Calculated properties

Q: What does PBE give for trigonal GaCuO2 (space group P3m1, #156)?
A: The average DOS within approximately ±0.2 eV of the Fermi level is 0.414 states/eV per atom, the ⟨v_F⟩ is 1.437 10⁵ m/s, the spin polarisation in the vicinity of the Fermi level is -26.48 % and the maximum local spin moment is 0.143 Bohr magnetons.

Q: What does PBE give for trigonal VTi2CN2 (space group P-3m1, #164) (remark: doubtful)?
A: The cell length a is 2.994 Å, the length of lattice vector c is 7.324 Å, the mass per unit volume is 5.453 g/cc, the mean nearest-neighbor separation is 2.109 Å, the shortest Ti nearest-neighbour distance is 2.131 Å and the longest center-to-vertex distance in the Ti coordination polyhedron is 2.132 Å.

Q: What does MACE-MPA-0 (machine-learned potential) give for GaAs?
A: The bulk modulus is 65 GPa.
In experiments on it, the bulk modulus is 74.8 GPa (zincblende).

Task: estimate the r²SCAN+rVV10 result for tetragonal Sn2SrPbO6 (space group I-42m, #121).
Answer: conduction-band effective mass 0.39 m₀

Q: What does PBEsol give for orthorhombic CrZr2Hf (space group Pmmm, #47) (-1% biaxial strain parallel to (010))?
A: The longest center-to-vertex distance in the Cr coordination polyhedron is 3.414 Å and the (010) out-of-plane strain is 1.060 %.

Q: What does r²SCAN+D3(BJ) give for Bi2Te3-type In2Te3 (space group R-3m)?
A: The V/N is 30.8 Å³/atom.
Experimentally, In2Te3 (F-43m) has a volume of 35.18 Å³/atom (diffraction).

Q: What does HSE06 give for cubic HfO2 (space group Pa-3, #205)?
A: The calculated smallest valence-to-conduction band gap at the same k-point is 5.979 eV.
As measured, HfO2 (monoclinic, P21/c) has a smallest direct gap of 5.61 eV (powder, 300 K, diffuse reflectance).

Q: What does Stillinger-Weber (force field) give for trigonal ZnCdSeTe (space group P3m1, #156) (-4.5% uniaxial deformation along [1-100]) (remark: without LO-TO splitting)?
A: The highest phonon wavenumber at q = 0 (without LO–TO splitting) is 301 cm^-1.